DFT results

PBEsol gives orthorhombic HfSi2GeO8 (Cmm2, #35) (at 1.5 GPa) a minimum optical phonon frequency ω_min at the Γ point (imaginary modes negative) of 42.41 cm^-1, a mean electronic dielectric constant ε∞ of 4.220 and a long-wavelength refractive index n∞ averaged over polarisation directions of 2.054.
EAM (force field) gives Pt2FePd5 (I4/mmm) a S-wave velocity of the polycrystalline material of 2.154 km/s and a θD from the mean sound velocity of 298.5 K.
DD-RSH-CAM predicts that orthorhombic Al3GaN4 (Amm2, #38) (+1% uniaxial strain along [100]) has a computed Eg of 5.30 eV. Experiment gives Al0.75Ga0.25N (alloy, wurtzite, P63mc) a band gap of 5.25 eV (film, 300 K, deep-UV photoluminescence).
PBEsol predicts that monoclinic Pt5Ge (C2/m, #12) has a θD from the mean sound velocity of 210.5 K.
r²SCAN+rVV10 predicts that tetragonal Pt8Mn (I4/mmm, #139) has an average DOS within approximately ±0.2 eV of the Fermi level of 0.929 states/eV per atom, a near-EF spin polarization of 15.65 % and a maximum local spin moment of 4.099 μ_B.
HSE06 gives monoclinic NbSi4GeC4 (Cm, #8) a computed Eg of 0.00 eV.
PBEsol gives rhombohedral Al2In3AsSb4 (R3m, #160) an a-axis length of 4.449 Å, a lattice constant c of 54.37 Å, a ρ of 5.133 g/cm3, a nearest-neighbor distance averaged over all atoms of 2.673 Å, a shortest Al–neighbor distance in the first coordination shell of 2.457 Å and a longest Al–neighbour distance in the first coordination sphere of 2.703 Å.
PBEsol+DMFT predicts that trigonal Mo3SSe3Te2 (P3m1, #156) has a long-time d-shell moment in the paramagnet (maximum over sites) of 0.134 μ_B, a maximum equal-time d-shell moment of 1.811 μ_B and a m*/m_band of 1.127.